Fe3WSi2 in P4/mmm, uniaxial strain ε = +0.75% along [100] | hybrid DFT (HSE06) | density of states within about 0.2 eV of the Fermi energy 0.260 states/eV per atom | E_strained − E_unstrained 0.778 meV atom⁻¹ | longitudinal stress in uniaxial tension (+) or compression (−) 3.311 GPa
Na3HgF6 in R3 | BLYP | volume per atom 15.2 Å³/atom
CdGeBr6 in R-3, at the lattice parameters of CdSiBr6 | DFT (PBEsol) (remark: doubtful) | ε∞ (isotropic average) 7.050 | orientationally averaged refractive index in the long-wavelength limit 2.655
BaMgCu2V2O8 in P-3 | r²SCAN+D3(BJ)-ATM | lowest optical phonon frequency at Γ (imaginary shown as negative) 76.16 cm⁻¹ | ε∞ (isotropic average) 5.429 | orientationally averaged refractive index in the long-wavelength limit 2.330
GaPSiS in P3m1 | PBEsol+D3(BJ) (remark: doubtful: the gap is so narrow that the bands may be inverted) | conduction-band effective mass 0.36 m_e
PbSrTe2 in R-3m | rMGGAC | calculated electronic band gap 2.37 eV
TaLaSi in P4/nmm, at the lattice parameters of LaZrSi | DFT (r2SCAN) | phonon-limited basal-plane resistivity at 300 K 64.33 μΩ·cm | c-axis electron-phonon resistivity at 300 K 112.9 μΩ·cm | electron-phonon coupling constant λ 0.358 | mean free path of electrons at 300 K 4.119 nm
bismuth(III) bromide in C2/m, +1% biaxial (001) strain at constant perpendicular cell length | r²SCAN+rVV10 (remark: without LO-TO splitting) | highest Γ-point phonon frequency 165 cm⁻¹
BiRhMn in F-43m | SevenNet-l3i5 (machine-learned potential) | volume per atom 20.4 Å³/atom
CdHOBr in P63mc | PET-OMAD-S (machine-learned potential) | volume per atom 16.0 Å³/atom
spinel ZnGa2O4 in Fd-3m, -1.5% uniaxial strain along [111] | PBEsol+U | calculated Eg (direct) 2.909 eV
TaHfVC3 in P-3m1 | DFT (r2SCAN) | formation energy per atom -0.79 eV per atom
dimagnesium silicide in P4/nmm | DFT (LDA) | density of states within about 0.2 eV of the Fermi energy 0.294 states/eV per atom
Ga4GeAs2Se in I-42m | DFT (r2SCAN) | conduction-band effective mass 0.05 m_e
stannite Cu2CdGeSe4 in I-42m, +0.8% uniaxial strain along [100] | hybrid DFT (HSE06) | calculated Eg (direct) 0.856 eV [experiment: unstrained Cu2CdGeSe4 (I-42m): band gap = 1.29 eV (300 K)]
PdK2O3 in C2/m | DFT (r2SCAN) | volume per atom 14.0 Å³/atom
Mo2Ti in Cmmm | DFT (r2SCAN) | lowest optical phonon frequency at Γ (imaginary shown as negative) 135.2 cm⁻¹
ordered Mg0.75Zn0.25O in Imm2 | DFT (r2SCAN) | calculated electronic band gap 3.10 eV
ordered K0.5Na0.5O3At in R3 | hybrid DFT (HSE06) | mass density 5.856 g/cm3 | mean distance to the closest neighbouring atom 2.075 Å | lattice constant a 6.020 Å | c-axis length 15.67 Å | mean bond length at the K site for 12-fold coordination 3.120 Å | mean bond length at the Na site for 12-fold coordination 3.064 Å
CoLaC2 in Amm2 | DFT (r2SCAN) | mass density 6.771 g/cm3 | mean distance to the closest neighbouring atom 1.875 Å | lattice constant a 3.925 Å | b-axis length 4.533 Å | c-axis length 6.116 Å | mean distance d_avg of the 14 nearest atoms from the La site 2.914 Å
L21 AlFeCo2, -3% isotropic strain within the (001) plane | LDA (VWN) | density of states within about 0.2 eV of the Fermi energy 0.541 states/eV per atom | average band velocity magnitude at EF 3.506 10⁵ m/s | spin polarization near EF -16.61 % | largest atomic spin magnetic moment 2.617 μB [experiment: CoFe0.5Al0.5 (Pm-3m): ordered moment = 2.68 μB (film, 10 nm, for Fe, 300 K, XMCD sum rules)]
NaS in Cmce | DFT (PBEsol) | volume per atom 21.9 Å³/atom [experiment: NaS (R-3m): volume = 26.23 Å³/atom (diffraction)]
ordered Ge0.625Si0.375 in R3m | hybrid DFT (HSE06) | lattice constant a 3.949 Å | c-axis length 38.68 Å | mass density 4.267 g/cm3 | mean distance to the closest neighbouring atom 2.405 Å | shortest Si nearest-neighbour distance 2.399 Å | longest Si bond length in the first coordination shell 2.413 Å
Lu2YF3Br6 in C2/m, uniaxial strain ε = +1% along [001] | PET-OMAD-S+D3(BJ) (machine-learned potential) (remark: without LO-TO splitting) | highest Γ-point phonon frequency 480 cm⁻¹